Calculated properties

- CuAu-ordered GaAs0.5Sb0.5 (P-4m2): HSE06+D3(BJ) calculated band gap 0.69 eV; vs observed: GaAs0.5Sb0.5 (alloy, F-43m): band gap 0.81 eV
- Ru3IrO8 (Cmmm), -2% biaxial strain in the (010) plane: r²SCAN calculated band gap 0.00 eV
- ZnIn2Se4 (I-4), +2% biaxial strain in the (001) plane, other dimensions held: PW91 calculated band gap 0.95 eV; vs observed: unstrained ZnIn2Se4 (I-4): band gap 1.82 eV
- ordered W0.5Mo0.5N (C2/m), ε_[010] = +2.4%, uniaxial: GGA-PBEsol calculated band gap 0.00 eV
- Cs4InVP4 (I222): r2SCAN0 (remark: doubtful: the step to a band edge, which was taken from another method's bands, may not hold here) calculated band gap 2.21 eV
- GeSb2SeTe3 (R3m), +1.6% biaxial strain in the (0001) plane, other dimensions held: rev-vdW-DF2 calculated band gap 0.00 eV
- Ga6Te3Se2S, 2D form, under an in-plane biaxial strain of +3%: HSE06@PBE calculated band gap 1.80 eV
- H4MnO2BrCl (Cm): GGA-PBE calculated band gap 1.94 eV